Formula, Symmetry, Case, Method, Remark, Bulk modulus [GPa], observed
fcc titanium, -, -, PET-OMat-S (machine-learned potential), -, 85, "Ti (α (hcp), P63/mmc): bulk modulus 108.4 GPa (293 K)"
WSSe, P3m1, -, DFT (LDA), -, 60, -
NbWTi2O8, "Cm, #8", -, PET-OMat-S (machine-learned potential), doubtful: it relaxed to a cell whose proportions differ from the given one's by over 8%, 167, -
SrCu2S2, I4/mmm, on the lattice of BaCu2S2, DFT (r2SCAN), -, 54, -
beta-In2Se3, R-3m, on the lattice of Sb2Se3, PBE+D3(BJ), -, 24, "unstrained In2Se3 (beta' (monoclinic, layered), C2/m): bulk modulus 41.7 GPa (powder, synchrotron XRD in diamond anvil cell)"
Bi2TeSe, "P3m1, #156", -, SevenNet-0+D3(BJ) (machine-learned potential), -, 45, -
2H-copper indium oxide, "P6_3/mmc, #194", -, MACE-MPA-0 (machine-learned potential), -, 109, -
aluminum nitride, "P6_3/mmc, #194", atoms initially in the NiAs-type arrangement, DFT-PBEsol, -, 240, "AlN (wurtzite, P63mc): bulk modulus 210 GPa (300 K, adiabatic, derived from single-crystal stiffnesses)"
NaCl-type silver iodide, -, -, GFN1-xTB (tight binding), -, 59, "bulk modulus 26 GPa (B1, 298 K, high-pressure phase, extrapolated to zero pressure, Birch-Murnaghan fit with K0' assumed 5.4, high-pressure X-ray diffraction)"
Hg3STe2, P3m1, -, PET-OMat-S (machine-learned potential), -, 36, -
SiGe, P63/mmc, -, DFT-PBE, -, 74, -
TiNiGeSi, "Pm, #6", -, MACE-MPA-0 (machine-learned potential), -, 115, -
NiAl2, "Fm-3m, #225", -, DFT-PBEsol, -, 120, -
bcc chromium, -, -, DFT (LDA), -, 305, bulk modulus 160 GPa (298 K)
Bi2S3, R-3m, -, SevenNet-l3i5+D3(BJ) (machine-learned potential), -, 37, Bi2S3 (Pnma): bulk modulus 36.6 GPa
GeSi11, P3m1, -, SevenNet-l3i5 (machine-learned potential), -, 86, -
Al3P2As, P3m1, -, PBE+D3(BJ), -, 83, -
zinc-blende copper(I) chloride, "F-43m, #216", -, DFT-PBE, -, 49, bulk modulus 39.3 GPa (sphalerite)
B1 zinc oxide, -, -, DFT-PBEsol, -, 188, "bulk modulus 194 GPa (powder, 300 K, high-pressure X-ray diffraction)"
Mg3SSeTe, P3m1, -, PW91, -, 42, -
selenium, "P3_121, #152", -, PBE+D3(BJ), -, 28, "bulk modulus 9.1 GPa (hexagonal, 298 K)"
Cd3Be3SSe5, "P3m1, #156", -, PET-OMAD-S (machine-learned potential), -, 61, -
Hf2AgCd, P4mm, -, DFT-PBEsol, -, 117, -
gallium nitride, -, -, GFN1-xTB (tight binding), -, 98, bulk modulus 188 GPa (hexagonal)